skutterudite CeRu4Sb12: calculated and measured properties

Bulk modulus
- calculated, revPBE+D3: 111 GPa
- calculated, PBE+D3: 106 GPa
- calculated, GGA-PBE: 94.9 GPa
- calculated, rVV10: 87.3 GPa
- calculated, r2SCAN meta-GGA: 103 GPa
- calculated, GGA-PBEsol: 107 GPa
- calculated, r²SCAN+D4: 107 GPa
- calculated, revPBE: 89.9 GPa
- calculated, r²SCAN+rVV10: 108 GPa
- calculated, BLYP: 76.4 GPa
- calculated, DFT-LDA: 113 GPa
- calculated, optB86b-vdW: 99.8 GPa
- calculated, r²SCAN+D3: 108 GPa
- calculated, RPBE: 88.3 GPa
- measured: 96.6 GPa (filled skutterudite, single crystal, 4.2 K, ultrasonic phase comparison)

Lattice constant a
- calculated, DFT-LDA: 9.189 Å
- calculated, B3LYP: 9.443 Å
- calculated, GGA-PBEsol: 9.248 Å
- calculated, HSE06 hybrid DFT: 9.268 Å
- calculated, revPBE+D3: 9.205 Å
- calculated, RPBE: 9.439 Å
- calculated, revPBE: 9.422 Å
- calculated, r²SCAN+D3: 9.277 Å
- calculated, r2SCAN meta-GGA: 9.327 Å
- calculated, PBE0: 9.265 Å
- calculated, PBE+D3: 9.261 Å
- calculated, HSE06+D3: 9.132 Å
- calculated, GGA-PBE: 9.374 Å
- calculated, BLYP: 9.581 Å
- measured: 9.272 Å
- measured: 9.266 Å (filled skutterudite)

Band gap
- calculated, HSE06, corrected for spin-orbit coupling: 0.00 eV
- calculated, HSE06 hybrid DFT: 0.00 eV
- calculated, r²SCAN+rVV10, corrected for spin-orbit coupling: 0.00 eV
- calculated, GGA-PBEsol: 0.18 eV
- calculated, r²SCAN, corrected for spin-orbit coupling: 0.00 eV
- calculated, r²SCAN+D4: 0.00 eV
- calculated, r²SCAN0: 0.00 eV
- calculated, DFT-LDA: 0.20 eV
- calculated, optB86b-vdW: 0.22 eV
- calculated, PBE0: 0.00 eV
- calculated, r²SCAN+rVV10: 0.00 eV
- calculated, PBE+D3: 0.16 eV
- calculated, r2SCAN meta-GGA: 0.00 eV
- calculated, GGA-PBE: 0.12 eV
- measured: 0.05 eV (optical gap, filled skutterudite, optical)
- measured: 0.05 eV (optical gap, charge hybridization gap, metallic conduction, low temperature, optical conductivity)

C11
- calculated, revPBE: 186 GPa
- calculated, revPBE+D3: 227 GPa
- calculated, PBE+D3: 217 GPa
- calculated, DFT-LDA: 230 GPa
- calculated, GGA-PBEsol: 219 GPa
- calculated, r²SCAN+rVV10: 218 GPa
- calculated, RPBE: 183 GPa
- calculated, BLYP: 161 GPa
- calculated, optB86b-vdW: 206 GPa
- calculated, GGA-PBE: 196 GPa
- calculated, r²SCAN+D4: 216 GPa
- calculated, r²SCAN+D3: 219 GPa
- calculated, r2SCAN meta-GGA: 210 GPa
- calculated, rVV10: 180 GPa
- measured: 152 GPa (filled skutterudite, single crystal, 77 K, ultrasonic phase comparison)